* Au<sub>3</sub>Li in No. 139: AM05 volume 16.2 Å^3/atom [measured: Au3Li (Pm-3m): volume = 15.68 Å³/atom (diffraction)]
* Al<sub>2</sub>O<sub>6</sub>SrTi in No. 155: SevenNet-l3i5 (machine-learned potential) lowest zone-center optical phonon frequency (negative if imaginary) -316.5 cm⁻¹
* N<sub>2</sub>VW in No. 44: PBEsol density of states N(E) averaged over approximately E<sub>F</sub> ± 0.2 eV 0.495 states/eV per atom, mean carrier speed at the Fermi energy 4.105 10⁵ m/s
* Zr2N2S in P-3m1, -2.4% biaxial strain in the (11-20) plane: PET-OMat-S+D3(BJ) (machine-learned potential) lowest zone-center optical phonon frequency (negative if imaginary) 161.1 cm⁻¹